{"formula": "antiperovskite Ca3SnO", "sg": "Pm-3m", "case": "+1.5% uniaxial strain along [001]", "xc": "r²SCAN+rVV10", "volume [Å³/atom]": 22.5, "expt.": "unstrained Ca3SnO (Pm-3m): volume 22.59 Å³/atom (diffraction)"}
{"formula": "Cr3AlB4", "sg": "No. 47", "case": "+3% uniaxial strain along [010]", "xc": "SevenNet-l3i5 (machine-learned potential)", "volume [Å³/atom]": 8.8, "expt.": "unstrained Cr3AlB4 (Pmmm): volume 8.83 Å³/atom (diffraction)"}
{"formula": "W3MoSe4Te4", "sg": "P3m1", "xc": "rev-vdW-DF2", "volume [Å³/atom]": 23.0}
{"formula": "TaMoSe4", "sg": "No. 187", "case": "+2.4% uniaxial strain along [1-100]", "xc": "PBE+D3(BJ)", "volume [Å³/atom]": 20.8}
{"formula": "Sc3Al2InN6", "sg": "No. 12", "xc": "SevenNet-0 (machine-learned potential)", "volume [Å³/atom]": 10.9}
{"formula": "NaAg4Br5", "sg": "C2/m", "case": "+0.8% biaxial strain in the (001) plane", "xc": "GFN1-xTB (tight binding)", "volume [Å³/atom]": 24.8}
{"formula": "GaAlSb2", "sg": "No. 160", "xc": "PET-OMat-S (machine-learned potential)", "volume [Å³/atom]": 30.1}
{"formula": "CrTa", "sg": "No. 65", "xc": "DFT-PBE", "volume [Å³/atom]": 15.1}
{"formula": "bcc Nb", "xc": "CHGNet 0.3.0 (machine-learned potential)", "volume [Å³/atom]": 18.5, "expt.": "volume 17.98 Å³/atom (diffraction)"}
{"formula": "K2CuAs", "sg": "No. 63", "case": "at 1.5 GPa", "xc": "PET-MAD-S 1.6 (machine-learned potential)", "volume [Å³/atom]": 26.2}
{"formula": "K2CuBiI6", "sg": "Fm-3m", "xc": "PET-OMAD-S (machine-learned potential)", "volume [Å³/atom]": 39.1}
{"formula": "LaAg", "sg": "No. 221", "xc": "DFT-r2SCAN", "volume [Å³/atom]": 27.8, "expt.": "volume 26.58 Å³/atom (diffraction)"}